Simulation summary

Crystal, Space group, Case, Theory, Result, measured
perovskite sodium metaantimonate, -, "(100) face, 11.0 Å thick", HSE06@PBE, calculated smallest direct gap 2.535 eV, "bulk NaSbO3 (ilmenite, R-3): band gap = 3.6 eV"
LiCuO, I4/mmm, "Na substituting for Li, 1 in 12", DFT (PBEsol), calculated widest gap near the Fermi level 1.451 eV; calculated gap between filled and empty levels 1.451 eV, -
SnGe, "P6₃/mmc, no. 194", "(112̄0) face, 9.7 Å thick", DFT (PBEsol), work function 4.39 eV, -
GaAl₃N₄, "P4̄3m, no. 215", "neutral vacant Al site, 32-atom simulation cell, with respect to the elemental phases", PET-OMat-S (machine-learned potential), formation energy 9.28 eV, -
C49-titanium disilicide, -, "(001) face, 9.0 Å thick", DFT-LDA, work function 4.69 eV, TiSi2 (Fddd): work function = 4.53 eV (photoemission in ultrahigh vacuum)
Fe₃Co₄Ni₅, "Pmmm, no. 47", "Ga dopant on a Ni site (site 3 of 3), Ga doping level: 10%", DFT (PBE), density of states within about 0.4 eV of the Fermi level 0.898 states/eV per atom; spin polarisation near the Fermi level -51.79 %; net spin moment of the cell 33.8 μB; largest spin moment on one atom 2.722 μB, -
HfZrSe₂Te₂, "C2/m, no. 12", "two-dimensional (2D) nanosheet, 1-layer", rev-vdW-DF2, cleavage energy 0.33 J/m², -
LiSr3AsO6, R-3c, -, DFT (r2SCAN), hole mass (harmonic mean over directions) 2.031 m_e, -